r2SCAN meta-GGA run on PbGe4STe4 in R3m finished: theoretical band-gap energy = 0.89 eV
GGA-PBE run on Zn2SSe in R-3m, No. 166 (remark: doubtful: it includes the strain energy of another functional's geometry) finished: formation energy = -0.42 eV atom⁻¹
GGA-PBE run on HfZrC2 in P4/mmm, No. 123, -4.5% uniaxial strain along [100], other dimensions held finished: electronic density of states near the Fermi level (within about 0.2 eV) = 0.134 states/eV per atom, total energy per atom referenced to zero strain = 40.45 meV atom⁻¹, uniaxial stress σ (positive in tension) = -23.40 GPa
PET-OMat-S (machine-learned potential) run on wurtzite CdSe, +2% uniaxial strain along [0001] finished: volume = 30.2 A^3/atom [observed: unstrained CdSe (P63mc): volume 28.05 Å³/atom (diffraction)]
GGA-PBE run on VPtNi in Imm2 finished: formation energy = -0.44 eV atom⁻¹
GGA-PBE run on zinc-blende SnGe finished: volume = 29.9 A^3/atom
GGA-PBE run on Al2B2N3As in Pmm2, No. 25, on the lattice of Al2B2N3P finished: theoretical Eg^dir = 1.486 eV
GGA-PBE run on LiLaHfZrO6 in I-4, No. 82 finished: cell length a = 5.694 angstrom, lattice constant c = 8.292 angstrom, density ρ = 6.320 g/cm3, ⟨dNN⟩ = 2.166 angstrom
GGA-PBEsol run on ZnSnAs2 in P3m1, No. 156 (remark: doubtful: it includes the strain energy of another functional's geometry) finished: formation energy = -0.10 eV atom⁻¹ [observed: ZnSnAs2 (I-42d): formation enthalpy -58.6 kJ/mol]
MACE-MPA-0 (machine-learned potential) run on Cs4SnPb3Br12 in Im-3m, No. 229 finished: GH = 8.18 GPa, Hill Young's modulus EH = 21.65 GPa, elastic stiffness c11 = 44.01 GPa, elastic stiffness c12 = 8.73 GPa, elastic stiffness c44 = 4.60 GPa, Hill-averaged Poisson ratio = 0.324
CHGNet 0.3.0 (machine-learned potential) run on Ga4As3Bi in Pmm2, No. 25 (remark: without LO-TO splitting) finished: maximum zone-center phonon frequency (no LO-TO splitting) = 171 1/cm
GGA-PBEsol run on diamond cubic Sn finished: density ρ = 5.625 g/cm3, ⟨dNN⟩ = 2.834 angstrom, cell length a = 6.545 angstrom, average Sn-site bond length (4 nearest neighbors) = 2.834 angstrom [observed: density 5.76 g/cm³ (α, 293 K), a = 6.49 Å (α (grey, cubic))]
GGA-PBE run on K2CuAs in Cmcm, No. 63, -1.5% biaxial strain in the (001) plane (remark: without LO-TO splitting) finished: maximum zone-center phonon frequency (no LO-TO splitting) = 268 1/cm
PET-OMAD-S (machine-learned potential) run on SrTiB4C4 in P4/m, No. 83 finished: bulk elastic modulus = 166 GPa
PET-OMat-S (machine-learned potential) run on MnCoNi6 in R-3m finished: elastic stiffness c11 = 292.0 GPa, elastic stiffness c12 = 135.7 GPa, elastic stiffness c13 = 77.73 GPa, elastic stiffness c33 = 346.5 GPa, elastic stiffness c44 = 19.40 GPa
DFT-LDA run on CdZnSSe in P3m1, -2.4% uniaxial strain along [0001] finished: volume = 22.7 A^3/atom
GFN1-xTB (tight binding) run on SnSi3 in Fmm2, No. 42, -0.75% biaxial strain in the (010) plane finished: volume = 25.3 A^3/atom
MACE-MPA-0 (machine-learned potential) run on FeCo2Pt3Ni2 in P4mm, No. 99 (remark: without LO-TO splitting) finished: maximum zone-center phonon frequency (no LO-TO splitting) = 224 1/cm
HSEsol run on Y2OTe2 in P-6m2 finished: theoretical band-gap energy = 1.14 eV
DFT-LDA run on SiSn in Cm, No. 8, +3% biaxial strain in the (001) plane finished: electronic density of states near the Fermi level (within about 0.4 eV) = 0.428 states/eV per atom
r2SCAN meta-GGA run on Mo3Si in Fm-3m finished: minimum optical phonon frequency ω_min at the Γ point (imaginary modes negative) = 171.6 1/cm
SCAN run on HfSnO4 in P-4m2, No. 115 finished: volume = 11.1 A^3/atom
PET-MAD-S 1.6 (machine-learned potential) run on La2Ag4SnGa in R-3m, No. 166 finished: formation energy = -0.35 eV atom⁻¹
DFT-LDA run on cooperite (PtS) finished: theoretical Eg^dir = 0.501 eV [observed: band gap 0.64 eV (thermal gap)]